Simulation summary

formula & space group & system & theory & remark & result & measured \\
\hline
Na3Ba3AsSb2(10-10) surface & P-62m & film 7.2 angstroms in thickness & HSE06 & - & mean nearest-neighbour distance 3.233 Å; separation of the film's two opposite outermost atomic planes 5.787 Å; shortest interatomic distance 3.119 Å & - \\
CuZn2AlS4 & I-42m & substitutional Pb on the Al site, on 1 of 5 sublattice sites & N12 & - & total magnetization of the cell 0.926 μB; largest on-site spin moment 0.104 μB & - \\
Y2MnNi4P3 & P-4m2 & neutral N interstitial, 40-atom cell, from the pure elements & PET-OMat-S (machine-learned potential) & - & formation energy 0.66 eV & - \\
Ti4NbNi3Ge4 & Pm & substitutional Pd on the Ni site (3-fold site), on 1 of 6 sublattice sites & vdW-DF-cx & doubtful: it includes the strain energy of another functional's geometry & substitution energy -0.22 eV & - \\
Ni5Zn2As & I4/mmm & - & LDA & - & electronic density of states near the Fermi level (within about 0.2 eV) 0.779 states/eV per atom & - \\
Ti3TaMo8(001) surface & Immm & film 4.8 angstroms in thickness & SG4 & - & surface energy σ 3.94 J/m2 & - \\
ZrTiSb2 & P21 & neutral Zr vacancy, 32-atom cell, from the pure elements & r2SCAN & - & formation energy 2.61 eV & - \\
Ta5V2C7 & R-3m & W substituting for Ta (site 3 of 3), 6.67% W & r2SCAN+SOC & - & electronic density of states near the Fermi level (within about 0.4 eV) 0.386 states/eV per atom & - \\
rock-salt gallium monoarsenide & Fm-3m & - & MACE-MPA-0 (machine-learned potential) & - & volume per atom 19.0 Å^3/atom & GaAs (F-43m): volume = 22.59 Å³/atom (diffraction) \\
BaNiO3 (barium nickel trioxide) & P6_3mc & substitutional Hf on the Ni site, on 1 of 6 sublattice sites & HSE06 & - & theoretical maximum gap around the Fermi energy 3.323 eV; theoretical HOMO-LUMO gap 3.323 eV & - \\
CaCu6O8 & Fm-3m & Fe substituting for Cu, 1 in 24 & PBEsol & - & electronic density of states near the Fermi level (within about 0.4 eV) 0.494 states/eV per atom; spin polarisation of the electronic states near the Fermi level -3.47 %; total magnetization of the cell 2.397 μB; largest on-site spin moment 2.262 μB & - \\
La2PdCu3Ge4 & P-4m2 & neutral antisite Pd on the Cu sublattice (5-fold site), simulation box of 30 atoms & HISS & - & electronic density of states near the Fermi level (within about 0.4 eV) 0.339 states/eV per atom & - \\